DFT results

Ca3Al2Te6 in R3
functional: r²SCAN
a: 8.666 Å
c: 19.49 Å
mass per unit volume: 3.693 g/cm3
average distance from each atom to its closest neighbor: 2.741 Å

GaNiTa in #107
functional: r²SCAN
a: 2.857 Å
c: 10.25 Å
mass per unit volume: 12.28 g/cm3
average distance from each atom to its closest neighbor: 2.537 Å

Rb3YBr6 in R-3
functional: r²SCAN
a: 8.546 Å
c: 19.57 Å
mass per unit volume: 3.319 g/cm3
average distance from each atom to its closest neighbor: 2.990 Å

TaSr2O4 in #139, at 2 GPa
functional: r²SCAN
a: 3.990 Å
c: 12.62 Å
mass per unit volume: 6.945 g/cm3
average distance from each atom to its closest neighbor: 2.128 Å
mean Sr-site bond distance (CN = 9): 2.735 Å

CaGe in #63
functional: r²SCAN
a: 4.555 Å
unit-cell edge length b: 10.77 Å
c: 4.015 Å
mass per unit volume: 3.800 g/cm3
average distance from each atom to its closest neighbor: 2.845 Å
minimum first-shell distance around Ge: 2.585 Å
measured: a = 4.57, b = 10.832, c = 3.998 Å (single crystal, 200 K, single-crystal X-ray diffraction, on the paper's own axes)

GaLa2MgN in #123
functional: r²SCAN
a: 5.134 Å
c: 4.321 Å
mass per unit volume: 5.627 g/cm3
average distance from each atom to its closest neighbor: 2.562 Å
average distance d_avg from Ga to the 12 nearest atoms: 3.447 Å

LiPtIn2 in Fm-3m
functional: r²SCAN
a: 6.543 Å
mass per unit volume: 10.23 g/cm3
average distance from each atom to its closest neighbor: 2.833 Å

black phosphorus (P), -1.5% uniaxial strain parallel to [100]
functional: r²SCAN+D3(BJ)
a: 3.246 Å
unit-cell edge length b: 10.63 Å
c: 4.487 Å
mass per unit volume: 2.657 g/cm3
average distance from each atom to its closest neighbor: 2.195 Å
minimum first-shell distance around P: 2.195 Å
measured: P (orthorhombic black phosphorus, Cmce): a = 3.313, b = 4.374, c = 10.47 Å (on the paper's own axes); unstrained P (orthorhombic black, Cmce): density = 2.69 g/cm³